r²SCAN run on trigonal Ta3Ti3C4 in P3m1 finished: electronic density of states near the Fermi level (within about 0.2 eV) = 0.394 states/eV per atom, spin polarisation near the Fermi level = 9.97 %, largest local magnetic moment (spin contribution) = 0.510 μB
TPSS run on rhombohedral B6N5P in R32 (remark: doubtful: it includes the strain energy of another functional's geometry) finished: ΔE_f = -0.79 eV/atom
r²SCAN run on 2H-CuGaO2 in P63/mmc finished: bulk modulus B_0 = 175 GPa; vs lab value: CuGaO2 (delafossite, R-3m): bulk modulus = 202 GPa (powder)
r²SCAN run on tetragonal KBiZr2O6 in P4/mmm (remark: doubtful: it includes the strain energy of another functional's geometry) finished: ΔE_f = -2.79 eV/atom
GGA-PBEsol run on ZnSe finished: D_calc = 5.340 g/cm^3, average nearest-neighbour interatomic distance = 2.443 angstrom, a-axis length = 5.642 angstrom, average distance from the Se site to its 4 nearest neighbors = 2.443 angstrom; vs lab value: density = 5.263 g/cm³, a = 5.67 Å (cubic)
GGA-PBEsol run on monoclinic ordered Ta0.5Nb0.5W in Pm finished: D_calc = 16.17 g/cm^3, average nearest-neighbour interatomic distance = 2.753 angstrom
GGA-PBE run on hexagonal TaWN2 in P-6m2 finished: ΔE_f = -0.59 eV/atom
PET-OMAD-S (machine-learned potential) run on HfTi2NbSi8 in Pm finished: volume per atom = 14.6 A^3/atom